DFT results

## VOCl in Pmmn
HSE06+D3(BJ) results
computed energy gap: 2.40 eV
experiment: band gap 2.0 eV (orthorhombic layered oxyhalide (FeOCl type), optical absorption)

## 27R-SiC in R3m
rev-vdW-DF2 results
computed energy gap: 2.04 eV
experiment: SiC (6-layer polytype, P63mc): band gap 3.02 eV (optical)

## BaS2 in C2/c
GW (G0W0@PBE) results
computed energy gap: 3.19 eV
experiment: BaS2 (C2/c): band gap 2.7 eV (film, 295 K, optical transmission)

## GeTiO4 in Cmmm, on the lattice of GeSiO4
PBE results
computed energy gap: 1.50 eV

## KMgYN2 in P-4m2, under 3 GPa pressure
HSE06@PBE results
computed energy gap: 2.28 eV

## RbCuTaN2 in P-4m2
RPBE results
computed energy gap: 0.00 eV

## CoAgTe4 in P2/m, biaxially strained by +1.5% in the (001) plane
rev-vdW-DF2 results
computed energy gap: 0.00 eV

## Ga2GeSiO7 in Cm
r²SCAN+D3(BJ)-ATM results
computed energy gap: 3.57 eV

## tetragonal PbTiO3 in P4mm, -0.8% biaxial strain in the (110) plane
PBEsol results
computed energy gap: 1.66 eV

## InScO3 in P6_3/mmc
B3LYP results
computed energy gap: 4.50 eV

## Cr7MoN8 in Cm, +1.5% biaxial strain in the (001) plane
LAK results
remark: doubtful
computed energy gap: 0.00 eV

## CsPbBr2Cl in P4/mmm, +1% biaxial strain in the (110) plane
PBEsol results
computed energy gap: 1.28 eV
experiment: unstrained CsPbBr2Cl (alloy, Pnma): band gap 2.59 eV

## TaVSn2S6TeSe in P3m1, +1.6% biaxial strain in the (0001) plane
HSEsol results
computed energy gap: 0.00 eV

## SrCa2MgSn2 in Pmn2_1
PBE+D3(BJ) results
computed energy gap: 0.00 eV

## MnBi2Te4 in R-3m, +3% uniaxial strain along [11-20]
PBE+D3(BJ) results
remark: not the ground state
computed energy gap: 0.33 eV
experiment: unstrained MnBi2Te4 (R-3m): band gap 0.17 eV (single crystal, 30 K, infrared interband onset)

## PbMg5S3Se3 in Cm
PBEsol results
computed energy gap: 2.00 eV

## MoRu in P-6m2, biaxially strained by +2.4% in the (0001) plane
r²SCAN+SOC results
computed energy gap: 0.00 eV
experiment: unstrained Mo0.5Ru0.5 (alloy): band gap 0 eV (a metal, no gap)

## Sn4S2SeTe in Cmmm
AM05 results
computed energy gap: 0.00 eV

## t-HfO2, -2% axial strain in the [001] direction
GW (G0W0@PBE) results
computed energy gap: 6.10 eV
experiment: HfO2 (phase not stated): band gap 5.6 eV (approximate, gate dielectric)

## ZrPb in Pm-3m, same cell size and shape as LiPb
LDA results
computed energy gap: 0.00 eV

## MgTe in F-43m
HSE06 results
computed energy gap: 3.09 eV
experiment: band gap 3.67 eV (2 K)

## TiMoN2 in Cc, biaxially strained by +1.5% in the (100) plane
optB88-vdW results
computed energy gap: 0.00 eV

## LaGdO3 in P3m1
HSE06 results
computed energy gap: 5.53 eV

## Al4P2AsSb in Cm, -3% axial strain in the [010] direction
PBE0@PBE results
computed energy gap: 1.71 eV